Simulation summary

HSE06+D3(BJ) run on SbTeSe4 in C2/c, +1.5% biaxial strain in the (001) plane finished: calculated energy gap = 0.0 eV
HSE06 hybrid DFT run on tetragonal Rh3IrAl4 in P4/mmm, #123, under 10 GPa finished: calculated energy gap = 0.0 eV
HSE06 hybrid DFT run on trigonal Sn3Ge2Si7 in P3m1, #156, +1% (11-20) biaxial strain finished: calculated energy gap = 0.6 eV
HSE06 hybrid DFT run on tetragonal CdMnSi in P4/nmm, #129, fixed MgMnSi cell finished: calculated energy gap = 0.0 eV
r2SCAN meta-GGA run on Mg2CuInS4 in I-42m finished: calculated energy gap = 1.6 eV
r2SCANh run on trigonal Ge2Zn2SeTe3 in P3m1, #156 finished: calculated energy gap = 0.7 eV
r2SCAN0 run on monoclinic LaLuH2O2S2 in Pm, #6 finished: calculated energy gap = 4.7 eV
HSE06 hybrid DFT run on orthorhombic Nb6Cr5Ni in Immm, #71, under uniaxial strain of -3.6% in the [001] direction finished: calculated energy gap = 0.0 eV
HSE06 hybrid DFT run on Mg2Pb2SbPAs2 in P1 finished: calculated energy gap = 0.4 eV
HSE06@PBE run on orthorhombic Ta2MoO8 in Cmm2, #35, +4.5% shear deformation between [010] and [001] (remark: doubtful: the cells may differ in a second way, such as a distortion that only some of them made, so their differences needn't come from the stated change) finished: calculated energy gap = 2.9 eV
GW (G0W0 from HSE06) run on monoclinic Sn2HfF8 in C2/m, #12, -0.75% (001) biaxial strain finished: calculated energy gap = 6.8 eV
HSE06 hybrid DFT run on orthorhombic HgBe2SeTe2 in C222, #21 (remark: doubtful) finished: calculated energy gap = 0.3 eV
PBEsol+D3(BJ) run on tetragonal CO2 in P42/mnm, #136, under 4 GPa finished: calculated energy gap = 7.0 eV
TASK run on Al2B4N3As3 in Amm2, on the lattice of Ga2B4N3As3 finished: calculated energy gap = 1.0 eV
rMGGAC run on InAl5PAs5 in P3m1 finished: calculated energy gap = 1.8 eV
r2SCAN meta-GGA run on tetragonal IrCo2Ni2 in P4/n, #85 finished: calculated energy gap = 0.0 eV
HISS run on orthorhombic V4Cu in Fmmm, #69, under 12 GPa finished: calculated energy gap = 0.0 eV
DFT (PBEsol) run on rhombohedral Fe4NiGa2 in R-3m, #166, +1.5% (0001) biaxial strain finished: calculated energy gap = 0.0 eV
OFR2 run on monoclinic Mo5Cr in C2/m, #12 finished: calculated energy gap = 0.0 eV
HSE06 hybrid DFT run on orthorhombic MoPt2 in Immm, #71, -2% (010) biaxial strain finished: calculated energy gap = 0.0 eV
HISS run on alpha-V2O5 in Pmmn finished: calculated energy gap = 4.1 eV [lab value: optical gap = 2.3 eV (orthorhombic layered (Pmmn), single crystal, 300 K, transmission EELS)]
DFT-LDA run on trigonal Ga2TeS in P3m1, #156, P3m1 site ordering, fraction of unlike pairs = 17% (remark: doubtful: the gap is so narrow that the bands may be crossed or inverted) finished: calculated energy gap = 0.1 eV
DFT (PBEsol) run on trigonal Nb6C in P-31m, #162, fixed Zr6C cell finished: calculated energy gap = 0.0 eV
r2SCAN+D3(BJ) run on tetragonal La2AsN in P4/mmm, #123, under uniaxial strain of +1.2% in the [110] direction finished: calculated energy gap = 0.0 eV
optB88-vdW run on monoclinic Ta4Te7S in Pm, #6, +4.5% biaxial strain in (001), no Poisson relaxation finished: calculated energy gap = 0.0 eV
BEEF-vdW run on Pb2Sn2S3Te in Pmm2, -1.2% uniaxial strain along [100] finished: calculated energy gap = 0.0 eV
HSE06 hybrid DFT run on orthorhombic CuNiO2 in Pmmm, #47, under uniaxial strain of +0.5% in the [010] direction finished: calculated energy gap = 0.0 eV [lab value: CuNiO2 (phase not stated): band gap = 2.4 eV (sol-gel film, grain size 115 nm)]
GW (G0W0 from r2SCAN) run on hexagonal SiGe in P-6m2, #187, +0.75% (10-10) biaxial strain finished: calculated energy gap = 0.9 eV [lab value: Si0.5Ge0.5 (alloy, amorphous): optical gap = 1.43 eV (film, hydrogenated a-Si,Ge:H, about 50 at.% Ge, magnetron sputtered, Tauc plot)]
HSE06 hybrid DFT run on Na2TaVS4 in P-6m2 finished: calculated energy gap = 0.4 eV
HISS run on monoclinic InGeSb in Cm, #8 finished: calculated energy gap = 0.0 eV
HSE06 hybrid DFT run on monoclinic Ir6Cu3AlIn2 in C2/m, #12 finished: calculated energy gap = 0.0 eV
HSE06 hybrid DFT run on orthorhombic TeO2 in Ima2, #46, +3% shear deformation between [001] and [100] finished: calculated energy gap = 3.9 eV [lab value: unstrained TeO2 (amorphous): optical gap = 3.79 eV (UV optical absorption)]